Computed values

CuTi (space group #187), at 1.5 GPa by r²SCAN → unit-cell edge length a 2.679 Å, c-axis lattice parameter 4.512 Å, density 6.598 g/cm³, ⟨d_NN⟩ 2.679 Å, minimum first-shell distance around Ti 2.679 Å, distance from Ti to its farthest first-shell neighbor 2.735 Å; vs experiment: CuTi (amorphous) at ambient pressure: density 6.25 g/cm³
ScGaAl2N4 (space group P-42m), -1.6% biaxial strain in the (001) plane by GGA-PBE → mean atomic volume 11.8 Å^3/atom
AlInN3Sc (space group #107) by SevenNet-0 (machine-learned potential) → mean atomic volume 11.2 Å^3/atom
ordered Hf0.5Zr0.5SiO4 (space group #82) by PW91 (remark: doubtful: it includes the strain energy of another functional's geometry) → formation energy from the elements -3.09 eV/atom
PdNiGe2 (space group Pmn21) by GGA-PBE → unit-cell edge length a 3.516 Å, length of lattice vector b 5.679 Å, c-axis lattice parameter 6.109 Å, density 8.450 g/cm³, ⟨d_NN⟩ 2.440 Å, minimum first-shell distance around Ni 2.446 Å
CoO9Pb3Ta2 (space group #35) by PBE+U → unit-cell edge length a 5.821 Å, length of lattice vector b 17.57 Å, c-axis lattice parameter 4.048 Å
Ge4Ni2PdPt (space group #6) by MACE-MPA-0 (machine-learned potential) → isotropic shear modulus μ (Hill approximation) 48.32 GPa, modulus of elasticity (Hill average) 128.3 GPa
Cl2Fe (space group #12), +0.5% uniaxial strain along [010] by WC (remark: not the ground state) → theoretical bandgap 0.00 eV
Al2O5Si (space group #63) by r²SCAN → energy relative to the P-1 phase 110.8 meV per atom
O6Sc2SrTi (space group #155) by revPBE → effective mass of electrons 1.19 m₀
AlBGaN3 (space group #156), at 5 GPa by GGA-PBEsol (remark: without LO-TO splitting) → highest Γ-point phonon frequency 1097 cm-1
Cu3PS4 (space group #6) by GGA-PBEsol → mean atomic volume 17.0 Å^3/atom; vs experiment: Cu3PS4 (Pmn21): volume 17.52 Å³/atom (diffraction)
AlAs2In6P5 (space group #160) by GGA-PBE → theoretical bandgap 0.41 eV
B4ReTc (space group #12), +1.5% biaxial strain in the (001) plane by GGA-PBEsol → mean atomic volume 9.1 Å^3/atom
TaNbMo2S8 (space group Pm), -3.6% uniaxial strain along [010] by r²SCAN+D3(BJ) → near-Fermi-level density of states (DOS, window half-width ≈ 0.4 eV) 0.462 states/eV per atom, energy relative to the unstrained structure 16.93 meV per atom, uniaxial normal stress (compression negative) -8.377 GPa
rock salt SSc (space group #225) by LDA → near-Fermi-level density of states (DOS, window half-width ≈ 0.2 eV) 0.492 states/eV per atom, mean magnitude of the group velocity on the Fermi surface 7.656 10⁵ m/s
ordered Hf0.25Zr0.25Ti0.5O2 (space group #47), -2% biaxial strain in the (001) plane by GGA-PBE → energy relative to the unstrained structure 16.94 meV per atom, direction-averaged in-plane stress σ_ip (positive for tension) -11.95 GPa
NbPScTe2 (space group #160) by optB88-vdW → formation energy from the elements -0.94 eV/atom
ordered Sc0.75Al0.25N (space group #65), +1% uniaxial strain along [001] by PW91 → theoretical bandgap 0.20 eV
S3SeSnTi (space group #156) by PBE+D3(BJ) → formation energy from the elements -0.89 eV/atom
Co3N4 (space group Fd-3m) by GGA-PBE → theoretical bandgap 0.00 eV
ordered Sn0.25Si0.75O2 (space group #12), +1% biaxial strain in the (100) plane by HSE06@PBE → theoretical bandgap 5.27 eV
rutile O2Sn (space group #136), +1.2% shear strain between [100] and [001] by rigid-ion Morse (force field) → energy relative to the unstrained structure 0.675 meV per atom, τ 1.505 GPa
Mn6N2PdRu (space group #123) by GGA-PBEsol (remark: doubtful: it includes the strain energy of another functional's geometry) → formation energy from the elements -0.24 eV/atom